First-principles data

| crystal | space group | system | expt. | functional | remark | result |
|---|---|---|---|---|---|---|
| In3Ga2AlP2As4 | No. 1 | - | - | GGA-PBEsol | - | electron effective mass 0.05 mₑ |
| Cd5ZnTeS3Se2 | Cm | - | - | Stillinger-Weber (force field) | - | bulk modulus 59 GPa |
| lithium zinc phosphate (LiZnPO4) | No. 82 | uniaxial strain ∥ [100]: -0.5% | unstrained LiZnPO4 (Cc): volume 11.97 Å³/atom (diffraction) | r²SCAN | - | cell volume per atom 11.8 Å^3/atom |
| CaScCu2Al2 | No. 164 | - | - | SevenNet-0 (machine-learned potential) | - | E_form -0.37 eV per atom |
| CuSi2P3 | No. 44 | - | - | GGA-PBEsol | - | Voigt–Reuss–Hill shear modulus 56.00 GPa; aggregate Young's modulus Y (VRH) 142.5 GPa; isotropic Poisson ratio (VRH) 0.273; polycrystalline P-wave velocity 7.343 km/s; aggregate shear-wave velocity VS 4.105 km/s; θD from elastic constants 522.0 K |
| LaZnAs | No. 194 | - | - | optB88-vdW | - | cell volume per atom 23.3 Å^3/atom |
| Ca6S5Se | C2/m | - | - | GW (G₀W₀@PBEsol) | - | theoretical smallest valence-to-conduction band gap at the same k-point 4.578 eV |
| Hf2Ta2CN3 | No. 65 | - | - | GGA-PBEsol | without LO-TO splitting | highest phonon wavenumber at q = 0 (without LO–TO splitting) 681 1/cm |
| Ca5Se4Te | I4/m | - | - | r²SCAN | - | E_form -2.22 eV per atom |
| MgCd2S2Se | No. 44 | at a pressure of 2 GPa | - | PET-MAD-S 1.6+D3(BJ) (machine-learned potential) | - | cell volume per atom 24.3 Å^3/atom |
| K2N3I | P4/mbm | - | - | revM06 | - | theoretical bandgap 6.51 eV |
| oxygen (O) | No. 136 | - | - | HSE06+D3(BJ) | - | cell volume per atom 21.0 Å^3/atom |